{"compound": "monoclinic PdHgBr4", "space_group": "P21/c", "method": "r2SCAN+rVV10", "E_f [eV per atom]": -0.4}
{"compound": "monoclinic LaSbO4", "space_group": "P21/c", "method": "r²SCAN", "E_f [eV per atom]": -2.6}
{"compound": "Ti3MnFe2", "space_group": "P4/mmm", "method": "r²SCAN", "E_f [eV per atom]": -0.2}
{"compound": "CuAl0.25Ga0.75Se2", "space_group": "I-42d", "system": "random solid solution", "method": "r²SCAN", "E_f [eV per atom]": -0.6}
{"compound": "1T-TiSe2", "space_group": "P-3m1", "method": "r2SCAN+rVV10", "E_f [eV per atom]": -1.3}
{"compound": "Co2Mn0.5Ta0.5Al", "space_group": "Fm-3m", "system": "random alloy", "method": "r²SCAN", "E_f [eV per atom]": -0.4}
{"compound": "monoclinic IrBa2", "space_group": "C2/m", "method": "r2SCAN+rVV10", "E_f [eV per atom]": -0.1}
{"compound": "monoclinic ZnHg2Se3", "space_group": "Cc", "method": "r2SCAN+rVV10", "E_f [eV per atom]": -0.4}
{"compound": "SnTeSe4", "space_group": "P2/m", "method": "r2SCAN+rVV10", "E_f [eV per atom]": -0.2}
{"compound": "Co0.25Ga0.75Pt3", "space_group": "Pm-3m", "system": "random solid solution", "method": "r²SCAN", "E_f [eV per atom]": -0.4}
{"compound": "Zr5Pt1.5Ir1.5", "space_group": "P63/mcm", "system": "random alloy", "method": "r²SCAN", "E_f [eV per atom]": -0.9}
{"compound": "C17H15IN2O", "space_group": "C2", "method": "r2SCAN+rVV10", "E_f [eV per atom]": -0.1}
{"compound": "ZnSn0.125Si0.875As2", "space_group": "I-42d", "system": "random solid solution", "method": "r2SCAN+rVV10", "E_f [eV per atom]": -0.3}
{"compound": "LuV0.75Rh0.25O3", "space_group": "Pnma", "system": "random solid solution", "method": "r2SCAN+U", "E_f [eV per atom]": -3.1}
{"compound": "Ga0.875Cu0.125N", "space_group": "P63mc", "system": "random solid solution", "method": "r²SCAN", "E_f [eV per atom]": -0.4}
{"compound": "K2NiF4-type Ca2GeO4", "space_group": "I4/mmm", "method": "r²SCAN", "E_f [eV per atom]": -2.7}
{"compound": "monoclinic LiGaN4H8", "space_group": "P21/c", "method": "r2SCAN+rVV10", "E_f [eV per atom]": -0.5}
{"compound": "orthorhombic PdBa2F6", "space_group": "Cmce", "method": "r²SCAN", "E_f [eV per atom]": -3.3}
{"compound": "Ga1.75Co0.25O3", "space_group": "C2/m", "system": "random solid solution", "method": "r²SCAN", "E_f [eV per atom]": -2.0}
{"compound": "vulcanite CuTe", "space_group": "Pmmn", "lab value": "formation enthalpy -23.5 kJ/mol (give or take 0.016, at 298 K, from the electromotive force of cells)", "method": "r2SCAN+rVV10", "E_f [eV per atom]": -0.1}
{"compound": "GeTaSe4", "space_group": "C2/m", "method": "r2SCAN+rVV10", "E_f [eV per atom]": -0.6}
{"compound": "Fe3GeTe2", "space_group": "P63/mmc", "method": "r2SCAN+rVV10", "E_f [eV per atom]": -0.1}
{"compound": "Sr2Cu0.75Pd0.25O3", "space_group": "Immm", "system": "random solid solution", "method": "r²SCAN", "E_f [eV per atom]": -2.3}
{"compound": "orthorhombic VTi3N4", "space_group": "Cmmm", "method": "r²SCAN", "E_f [eV per atom]": -1.8}